calcite-type gallium orthoborate; DFT (PBE); computed widest gap near the Fermi level: 3.825 eV; computed gap between filled and empty levels: 3.825 eV
rhombohedral YKS₂ (112̄0) surface in R3̄m, 6.1 Å thick film; DFT (PBE); surface energy: 0.74 J/m²
tetragonal GaAlLi₂C₂ in P4̄m2; DFT-LDA; volume: 9.5 Å³ per atom
orthorhombic Ta₃CN₂ (010) surface in Amm2, 13.7 Å thick film; WC (remark: doubtful: it includes the strain energy of another functional's geometry); surface energy: 3.58 J/m²
orthorhombic Cd₃Se₂S in Cmc2₁; r2SCAN meta-GGA; lattice constant a: 12.86 Å; lattice constant b: 7.417 Å; lattice constant c: 6.978 Å; density: 5.264 g/cm³; mean distance to the nearest neighbour: 2.585 Å; mean distance from Cd to its 4 nearest neighbours: 2.622 Å
Hg2ZnTe3 in Imm2, (010) surface, 6.7 Å film; DFT (PBEsol); electron affinity: 3.57 eV
Pb6S5Se in C2/m, (100) surface, 18.9 Å film; DFT (PBEsol); mean distance to the nearest neighbour: 2.844 Å; distance between the film's outermost nuclei: 16.66 Å; shortest distance between two atoms: 2.758 Å
chalcopyrite copper aluminium disulphide (110) surface, 9.4 Å thick film; DFT (PBEsol); ionization potential: 5.60 eV
TaC (tantalum(IV) carbide), thin film exposing the (110) face, thickness: approx. 9 Å; DFT (PBE); work function: 3.98 eV
hexagonal HfN (hafnium(III) nitride) in P6₃/mmc, (101̄0) facet, 8.1 Å thick film; DFT (PBE) (remark: doubtful: it includes the strain energy of another functional's geometry); surface energy: 2.17 J/m²
triclinic InAl₃P₂As₂ in P1; RPBE; mean electron effective mass: 0.35 electron masses
trigonal Zn₂SSe in P3m1; DFT (PBEsol); formation energy: -0.73 eV per atom
cubic Hf₄C₃N in Pm3̄m, Y at the Hf position (next to 4 C and 2 N), doped with 25% yttrium; r2SCAN meta-GGA; lattice constant a: 4.696 Å; mean distance from the doped site to its 6 nearest neighbours: 2.348 Å; change in volume per atom: 6.177 %
trigonal VSe₂ (vanadium(IV) selenide) in P3̄m1, two-dimensional (2D) nanosheet, number of layers: 3; r2SCAN+D3(BJ); work function: 5.17 eV [experiment: VSe2 (P-3m1): work function 5 eV (film, 1 layer, 300 K, synchrotron photoemission)]
GeSiO4 in P-421m, B substituting for Ge, 1 in 4; DFT-LDA; substitution energy: 2.17 eV
4H-germanium (101̄0) surface in P6₃/mmc, H-passivated thin film, t = 13.9 Å; DFT-LDA; ionization potential: 4.21 eV
monoclinic GeSi₃C₃Sn in Cm, P at the Si position (next to 4 C), doped with 8.33% phosphorus; DFT (PBEsol); density of states within about 0.4 eV of the Fermi level: 0.141 states/eV per atom
tetragonal Zn₂Na₂AsSb in P4mm, Li at the Zn position, doped with 25% lithium; DFT (PBEsol); lattice constant c: 7.364 Å; mean distance from the doped site to its 4 nearest neighbours: 2.670 Å; change in volume per atom: -0.996 %
rhombohedral tetraboron carbide in R3̄m, neutral C monovacancy (2-fold site), cell size N_atoms = 30; HSE06@PBE; computed gap between filled and empty levels: 1.219 eV
orthorhombic LiC (100) surface in Immm, 10.9 Å thick film; LAK; ionization potential: 6.32 eV
orthorhombic RuSe₂ (ruthenium diselenide) in Pnnm, I at the Se position, doped with 25% iodine; DFT (PBE); lattice constant a: 5.250 Å; lattice constant b: 6.169 Å; lattice constant c: 3.856 Å; mean distance from the doped site to its 4 nearest neighbours: 2.746 Å; change in volume per atom: 11.51 %
orthorhombic WTa₂ZrC₄ in Cmmm, Mo at the W position, substituted fraction x = 1/4; DFT (PBE); density of states within about 0.4 eV of the Fermi level: 0.317 states/eV per atom
cubic Ti₄C₃N in Pm3̄m, Bi at the Ti position (next to 4 C and 2 N), substituted fraction x = 1/16; DFT (PBEsol); density of states within about 0.4 eV of the Fermi level: 0.275 states/eV per atom
monoclinic Sn₆As₃I₂Cl in C2/m, neutral I monovacancy, cell size N_atoms = 36; DFT (PBE); mean outward shift of the defect site's first shell of neighbours: -0.150 Å; largest shift of a host atom: 0.417 Å